[rVV10] zinc blende GaN, pressure: 1.5 GPa: relative enthalpy ΔH vs. the P63/mmc polymorph = -417.0 meV/atom
[r²SCAN] LaRu2P2 [I4/mmm], +1.2% biaxial strain in the (110) plane: cell volume per atom = 18.1 Å³ per atom
[GFN1-xTB (tight binding)] Mo2ReNbS8 [P-6m2] (remark: doubtful: it relaxed to a cell whose proportions differ from the given one's by over 8%; without LO-TO splitting): highest optical phonon frequency at Γ = 398 cm⁻¹
[GFN1-xTB (tight binding)] MoSSe [P-6m2], (0001) in-plane biaxial strain of -1% (remark: doubtful: it relaxed to a cell whose proportions differ from the given one's by over 8%): E(ε) − E(0) = 2.035 meV/atom, mean in-plane stress σ∥ (positive = tensile) = -1.744 GPa
[PBE+D3] InTlZn4Sr2 [R-3m], with the lattice vectors of Sr2Hg4TlIn: calculated band gap = 0.00 eV
[EAM (force field)] AgTi2 [I4/mmm], pressure: 1.5 GPa: cell volume per atom = 17.6 Å³ per atom
[WC] Zn3MgB [P6/mmm], pressure: 6 GPa: density of states within about 0.2 eV of the Fermi energy = 0.305 states/eV per atom
[WC] Ni2CuO3 [P-3m1]: density of states within about 0.2 eV of the Fermi energy = 0.492 states/eV per atom, spin polarization ratio near the Fermi energy = 57.73 %, largest local magnetic moment (spin contribution) = 1.219 Bohr magnetons
[PBE] Ga2Fe15Tm2C3 [R-3m]: formation energy from the elements = -0.14 eV per atom
[PBEsol] B2 GaNi: cell volume per atom = 12.0 Å³ per atom; vs expt.: volume 12.02 Å³/atom (diffraction)
[PBE] W2CuCdO8 [P2] (remark: doubtful: it includes the strain energy of another functional's geometry): formation energy from the elements = -1.68 eV per atom
[r²SCAN] Zn5S3Te2 [R3m] (remark: without LO-TO splitting): highest optical phonon frequency at Γ = 332 cm⁻¹
[PBEsol] Sc2O3 [R-3c]: cell volume per atom = 11.5 Å³ per atom; vs expt.: Sc2O3 (Ia-3): volume 11.92 Å³/atom (diffraction)
[HSEsol] Cu2Br3 [R-3c]: net magnetic moment μ = 0.20 μB per atom
[HSE06@PBE] AlGa2As3 [Cm]: calculated minimum vertical band gap = 1.166 eV
[LDA] In5PAs4 [I-4]: formation energy from the elements = -0.21 eV per atom
[mBJ] Pb2ZrSnO6 [Pmm2]: calculated band gap = 3.67 eV
[PET-OMat-S (machine-learned potential)] LiPd4HgAl2 [R-3m]: formation energy from the elements = -0.63 eV per atom
[MACE-MPA-0 (machine-learned potential)] CuSr2TeO6 [Fm-3m] (remark: without LO-TO splitting): highest optical phonon frequency at Γ = 656 cm⁻¹; vs expt.: CuSr2TeO6 (I4/m): highest zone-centre phonon 750.6 cm⁻¹ (polycrystal, 295 K, Raman)
[PBEsol] 8H-ZnS [P63mc], at 6 GPa: directionally averaged hole effective mass (harmonic mean) = 0.402 m_0; vs expt.: ZnS (phase not stated) at ambient pressure: hole mass 0.58 m_e
[LDA] Pt2S2SeTe [Cm], -2% uniaxial strain parallel to [100]: cell volume per atom = 18.9 Å³ per atom
[PET-OMat-S (machine-learned potential)] VNbO5 [Cm], biaxially strained by +1.6% in the (001) plane, cell otherwise fixed: E(ε) − E(0) = 8.012 meV/atom, mean in-plane stress σ∥ (positive = tensile) = 5.613 GPa
[PET-OMat-S (machine-learned potential)] TiTa2HfSi4 [Pmmm]: cell volume per atom = 16.0 Å³ per atom
[PBE+D3(BJ)] ScSbSe2Te [P2/m]: cell volume per atom = 26.7 Å³ per atom
[r²SCAN+rVV10] B2 ZrCu: net magnetic moment μ = 0.00 μB per atom
[r²SCAN] NbZrHfN3 [I4mm], (110) in-plane biaxial strain of +1% (remark: doubtful: the average over energy may be far from the value at the Fermi level itself, and can even change the other way): density of states within about 0.2 eV of the Fermi energy = 0.315 states/eV per atom
[PBE] In3BP3Sb [P3m1] (remark: doubtful: it includes the strain energy of another functional's geometry): formation energy from the elements = 0.20 eV per atom
[PBEsol] Ti2PbSrO6 [Fm-3m], biaxially strained by +2% in the (001) plane, cell otherwise fixed: calculated minimum vertical band gap = 1.833 eV
[vdW-DF-cx] Pd3Hg [Pm-3m]: calculated band gap = 0.00 eV
[LAK] MgO [P4_2/mnm]: directionally averaged hole effective mass (harmonic mean) = 2.048 m_0
[PBEsol] LiNaTe2 [P6_3/mmc], (0001) in-plane biaxial strain of +1.5%: E(ε) − E(0) = 1.980 meV/atom, mean in-plane stress σ∥ (positive = tensile) = 0.792 GPa
[CHGNet 0.3.0 (machine-learned potential)] IrCo2 [I4/mmm], pressure: 10 GPa: cell volume per atom = 11.5 Å³ per atom